Computed values

rhombohedral LiMgZnMn3O8 (#160), -0.75% biaxial strain in the (0001) plane / DFT (PBEsol) / net magnetic moment: 0.6 μB per atom
triclinic sodium lithium iron oxide (Na3LiFe4O8) (#1) / DFT (PBEsol) / net magnetic moment: 0.0 μB per atom
hexagonal Fe5Ni intermetallic (#187) / DFT (PBEsol) / net magnetic moment: 0.3 μB per atom
trigonal MnCdSeTe (#156) / DFT (LDA) / net magnetic moment: 1.2 μB per atom
monoclinic cadmium manganese telluride (CdMnTe2) (#8), +0.75% biaxial strain in the (001) plane / DFT (PBEsol) / net magnetic moment: 0.0 μB per atom
L10 iron palladium, spins alternating (001) planes / DFT (PBEsol) / net magnetic moment: 0.0 μB per atom [observed: FePd (alloy, Fm-3m): saturation moment per atom 1.685 μB (magnetic induction)]
cubic manganese nickel phosphide (Mn6Ni16P7) (#225) / DFT (PBE) / net magnetic moment: 0.8 μB per atom
Cs2MnS2 (Ibam), -1.5% uniaxial strain along [001] / WC / net magnetic moment: 1.0 μB per atom
rhombohedral BiMn2SbO6 (#146), +1.5% biaxial strain in the (0001) plane / PBE+U / net magnetic moment: 0.8 μB per atom
tetragonal strontium gadolinium iron sulfide (SrGd2FeS5) (#140) / PBE+U / net magnetic moment: 2.0 μB per atom
monoclinic titanium vanadium oxide (TiVO4) (#11), -1.5% biaxial strain in the (100) plane / DFT (PBE) / net magnetic moment: 0.2 μB per atom
orthorhombic H2MnFeO4 (#26), at 4 GPa / WC / net magnetic moment: 0.1 μB per atom
orthorhombic MnFe2Co4Ni5 intermetallic (#25), +1.6% biaxial strain in the (001) plane, other dimensions held / DFT (PBE) / net magnetic moment: 1.5 μB per atom
orthorhombic iron nickel boride (FeNiB2) (#38) / DFT (LDA) / net magnetic moment: 0.3 μB per atom
CoCuAl2 (P4/mmm), +1.5% uniaxial strain along [100] / DFT (LDA) / net magnetic moment: 0.1 μB per atom
NaMnBi (P4/nmm) / PW91 / net magnetic moment: 0.0 μB per atom
cubic Fe4Co3Pd intermetallic (#229) / DFT (LDA) / net magnetic moment: 2.0 μB per atom
tetragonal magnesium manganese arsenide (Mg7MnAs4) (#111) / r2SCAN+rVV10 / net magnetic moment: 0.3 μB per atom
rhombohedral manganese cobalt mercury germanide (Mn2Co4HgGe) (#166) / DFT (PBE) / net magnetic moment: 1.1 μB per atom
tetragonal La2CoO4 (#139) / WC / net magnetic moment: 0.3 μB per atom
Tl3MnReO8 (Cm) / DFT (r2SCAN) / net magnetic moment: 0.0 μB per atom
tetragonal cadmium manganese antimonide (CdMnSb2) (#129) / AM05 / net magnetic moment: 0.0 μB per atom
vanadium tin sulfide (VSnS4), sheet, on the lattice of NbSnS4 / DFT (r2SCAN) / net magnetic moment: 0.2 μB per atom
monoclinic cadmium manganese vanadium oxide (CdMn3V4O12) (#12) / DFT (r2SCAN) / net magnetic moment: 0.2 μB per atom